Calculated properties

Task: estimate the HSE06+D3(BJ) result for ordered HgTe₀.₂₅Se₀.₇₅ (space group Pm).
Answer: volume 28 Å³ per atom

Q: What does r²SCAN give for FeP₂ (space group Immm) (remark: doubtful: it relaxed to a cell whose proportions differ from the given one's by over 8%)?
A: The volume is 13 Å³ per atom.

Task: estimate the GGA-PBEsol result for Cu₃P (space group P6₃/mmc).
Answer: volume 12 Å³ per atom
As measured, Cu3P (P63cm) has a volume of 12.48 Å³/atom (diffraction).

Task: estimate the DFT-LDA result for Ti2AgH2 (space group I4/mmm).
Answer: volume 10 Å³ per atom

Task: estimate the WC result for MgHfPtZn (space group F-43m) (at 15 GPa).
Answer: volume 15 Å³ per atom

Task: estimate the PET-OMat-S (machine-learned potential) result for NaAlBiH (space group P6₃mc).
Answer: volume 24 Å³ per atom

Q: What does HSE give for NbCr3 (space group Immm)?
A: The volume is 13 Å³ per atom.

Q: What does HSE give for YScCS (space group P-6m2)?
A: The volume is 17 Å³ per atom.

Q: What does OFR2 give for Al₂ZrO₅ (space group Cmcm) (under biaxial strain of +1% in the (001) plane)?
A: The volume is 11 Å³ per atom.

Task: estimate the HSE result for FeAlGe (space group P4/nmm).
Answer: volume 14 Å³ per atom

Task: estimate the AM05 result for In₂GaAsSb₂ (space group P4̄m2) (at 8 gigapascals).
Answer: volume 27 Å³ per atom

Task: estimate the r²SCAN result for BaLaAl2O6 (space group Fm-3m).
Answer: volume 11 Å³ per atom

Task: estimate the SevenNet-0 (machine-learned potential) result for YCu₄Zn₂ (space group I4/mmm).
Answer: volume 15 Å³ per atom

Task: estimate the N12 result for ordered Co₂Al₂Si₀.₅Ge₀.₅ (space group C2/m).
Answer: volume 13 Å³ per atom

Task: estimate the rev-vdW-DF2 result for Y2Au2Ga (space group Cmmm).
Answer: volume 22 Å³ per atom

Task: estimate the GGA-PBEsol result for ZrTiAu2Al2 (space group C2/m).
Answer: volume 17 Å³ per atom

Q: What does GGA-PBEsol give for AuCu₂In (space group P4/mmm)?
A: The volume is 15 Å³ per atom.

Q: What does vdW-DF3-opt2 give for ordered GaP₀.₂₅As₀.₂₅Sb₀.₅ (space group Pmm2)?
A: The volume is 25 Å³ per atom.

Task: estimate the MS2 result for Na₂CdTe₂ (space group P3m1).
Answer: volume 30 Å³ per atom

Q: What does DFT-LDA give for BaNi₂Si (space group R3̄m)?
A: The volume is 19 Å³ per atom.

Q: What does GFN1-xTB (tight binding) give for B₃GaP₄ (space group P3m1)?
A: The volume is 14 Å³ per atom.

Task: estimate the PET-OMat-S (machine-learned potential) result for TiZn6Rh (space group Fm-3m).
Answer: volume 15 Å³ per atom

Task: estimate the GGA-PBEsol result for ordered Sn₁.₅Si₀.₅C₃ (space group R3m).
Answer: volume 13 Å³ per atom

Task: estimate the HSE result for Cd3HgTe4 (space group R3m) (+1.5% uniaxial strain along [1-100]).
Answer: volume 36 Å³ per atom

Task: estimate the PET-OMat-S (machine-learned potential) result for BaPb₂F₆ (space group Immm) (at 10 gigapascals).
Answer: volume 17 Å³ per atom

Q: What does r²SCAN give for FrInTe₂ (space group P6₃/mmc)?
A: The volume is 39 Å³ per atom.

Q: What does r²SCAN give for ZrHfNi2Ge4 (space group P4mm)?
A: The volume is 16 Å³ per atom.

Task: estimate the GFN1-xTB (tight binding) result for GaAl₂BAs₄ (space group R3m).
Answer: volume 20 Å³ per atom

Task: estimate the SOGGA result for Tl₂ZrF₆ (space group P3̄m1) (at 7.5 gigapascals).
Answer: volume 14 Å³ per atom

Q: What does GGA-PBEsol give for VRuRhPt (space group Pmmm)?
A: The volume is 14 Å³ per atom.

Q: What does SevenNet-l3i5 (machine-learned potential) give for PtAl₄ (space group R3̄m)?
A: The volume is 16 Å³ per atom.

Task: estimate the r2SCAN+D3(BJ) result for ordered In₀.₅Ga₀.₅S (space group P3m1).
Answer: volume 24 Å³ per atom